DFT results

According to PET-OMat-S (machine-learned potential), NiRhVTi₅ (Pmm2, No. 25) (remark: without LO-TO splitting) has an ω_max(Γ) of 319 cm-1.
According to HSEsol+SOC, AlGaCuNi (F4̄3m, No. 216) (remark: without LO-TO splitting) has an ω_max(Γ) of 291 cm-1.
At the PET-OMat-S (machine-learned potential) level, Ge₄P₅N₃ (R3, No. 146) (remark: without LO-TO splitting) shows an ω_max(Γ) of 715 cm-1.
At the MACE-MPA-0 (machine-learned potential) level, ScSe4 (P4/mcc) (remark: without LO-TO splitting) shows an ω_max(Γ) of 265 cm-1.
According to r2SCAN, tetragonal CsO₂ ((001) in-plane biaxial strain of +1.2%) (remark: without LO-TO splitting) has an ω_max(Γ) of 1195 cm-1. Experiment gives unstrained CsO2 (I4/mmm) a highest zone-centre phonon of 1137 cm⁻¹ (300 K, Raman).
According to SevenNet-l3i5 (machine-learned potential), Zn₃Cu₂Ir₃ (Immm, No. 71) (remark: without LO-TO splitting) has an ω_max(Γ) of 233 cm-1.
At the PBEsol level, ordered Sc₀.₆In₀.₄N (Immm, No. 71) ((100)-plane biaxial strain: +3%, cell clamped out of plane) (remark: without LO-TO splitting) shows an ω_max(Γ) of 561 cm-1.
According to PBEsol, In3GaAs2Sb2 (Pmm2) (remark: without LO-TO splitting) has an ω_max(Γ) of 221 cm-1.
According to r2SCAN, MoNaRbF₆ (P312, No. 149) (remark: without LO-TO splitting) has an ω_max(Γ) of 593 cm-1.
At the r2SCAN level, Mg₂PdK₂Cl₈ (C2/m, No. 12) (remark: without LO-TO splitting) shows an ω_max(Γ) of 379 cm-1.
According to PBEsol, HfNb2Cu (P4/mmm) (remark: without LO-TO splitting) has an ω_max(Γ) of 210 cm-1.
At the PBEsol level, AgF2H (R-3m) (remark: doubtful; without LO-TO splitting) shows an ω_max(Γ) of 1578 cm-1.
According to PBEsol, Pb₂Li₂Se₃ (C2/m, No. 12) (remark: without LO-TO splitting) has an ω_max(Γ) of 372 cm-1.
At the PBEsol level, SnBiCu₆ (P6̄m2, No. 187) (remark: without LO-TO splitting) shows an ω_max(Γ) of 212 cm-1.
According to PBEsol, Cu₄AgSc (F4̄3m, No. 216) (remark: without LO-TO splitting) has an ω_max(Γ) of 329 cm-1.
According to PET-OMat-S (machine-learned potential), RuMnSc₄ (Pmmn, No. 59) (remark: without LO-TO splitting) has an ω_max(Γ) of 263 cm-1.
According to PBEsol, BiZnPd₅ (P4/mmm, No. 123) (remark: without LO-TO splitting) has an ω_max(Γ) of 217 cm-1.
At the PET-OMat-S (machine-learned potential) level, Pt₇Ge (Fm3̄m, No. 225) (remark: without LO-TO splitting) shows an ω_max(Γ) of 192 cm-1.
At the LDA level, BiNaCs₂ (P6₃/mmc, No. 194) (remark: without LO-TO splitting) shows an ω_max(Γ) of 140 cm-1.
According to PET-OMat-S (machine-learned potential), Ti₂MoC (Cmcm, No. 63) (remark: without LO-TO splitting) has an ω_max(Γ) of 514 cm-1.
According to PET-MAD-S 1.6 (machine-learned potential), AlCaBr₆ (Fm3̄m, No. 225) (remark: without LO-TO splitting) has an ω_max(Γ) of 245 cm-1.
At the PET-MAD-S 1.6 (machine-learned potential) level, ordered Hf₀.₅Ti₀.₅Sn₂Al₃ (I4̄2m, No. 121) (remark: without LO-TO splitting) shows an ω_max(Γ) of 297 cm-1.
At the r2SCAN level, InNbTaSi (P3̄m1, No. 164) (remark: without LO-TO splitting) shows an ω_max(Γ) of 446 cm-1.
At the r2SCAN level, Hg₆SSe₂Te₃ (Pmm2, No. 25) (remark: without LO-TO splitting) shows an ω_max(Γ) of 232 cm-1.
According to PET-OMAD-S (machine-learned potential), SnBePAs (Cc, No. 9) (remark: without LO-TO splitting) has an ω_max(Γ) of 582 cm-1.
According to PET-OMat-S (machine-learned potential), AlPbBa₂ (R3m, No. 160) (remark: without LO-TO splitting) has an ω_max(Γ) of 230 cm-1.
At the PET-OMat-S+D3(BJ) (machine-learned potential) level, VZrSnS₆ (P3m1, No. 156) (remark: without LO-TO splitting) shows an ω_max(Γ) of 374 cm-1.
At the HSE06 level, BiBa₄O₆ (R3̄c, No. 167) (remark: without LO-TO splitting) shows an ω_max(Γ) of 464 cm-1.
According to SevenNet-l3i5 (machine-learned potential), MnNi6In (P4/mmm) (remark: without LO-TO splitting) has an ω_max(Γ) of 267 cm-1.
According to rVV10, C₅H₅BrClN (Pca2₁, No. 29) (pressure: 2 GPa) (remark: without LO-TO splitting) has an ω_max(Γ) of 3165 cm-1.
According to r2SCAN, a two-dimensional crystal of TaSSe (+3% uniaxial strain along the shortest lattice vector) (remark: without LO-TO splitting) has an ω_max(Γ) of 361 cm-1.
At the r2SCAN level, AlBi₂RuO₆ (R3̄, No. 148) (remark: without LO-TO splitting) shows an ω_max(Γ) of 695 cm-1.